Computed values

1. MoNiPt$_2$ (#123): HSE12s volume 13.8 Å³/atom
2. C$_2$SSeTi$_4$ (#187): DFT (r2SCAN) volume 12.9 Å³/atom
3. CoNiRuW (#47), +3% isotropic strain within the (001) plane: DFT (r2SCAN) volume 12.9 Å³/atom
4. ordered Ga$_{0.5}$Al$_{0.5}$P (#166), +1% isotropic strain within the (0001) plane: SOGGA volume 20.7 Å³/atom
5. InScZr (#107): hybrid DFT (HSE06) volume 22.9 Å³/atom
6. Na$_8$OSe$_3$ (#221): PET-OMAD-S (machine-learned potential) volume 22.8 Å³/atom
7. platinum monosulfide (PtS) (#84): DFT (r2SCAN) volume 17.2 Å³/atom [measured: PtS (P42/mmc): volume = 18.36 Å³/atom (diffraction)]
8. GeV$_6$W (#200): HSE12 volume 13.5 Å³/atom
9. Ag$_2$AlLa$_2$ (#71): HISS volume 26.0 Å³/atom
10. F$_2$NiO$_2$ (#2), +1.2% axial strain in the [010] direction: vdW-DF volume 12.2 Å³/atom
11. Ag$_2$Cu$_4$Pt (#139): EAM (force field) (remark: doubtful: it relaxed to a cell whose proportions differ from the given one's by over 8%) volume 15.3 Å³/atom
12. Ir$_2$Ta (#63): optPBE-vdW volume 15.8 Å³/atom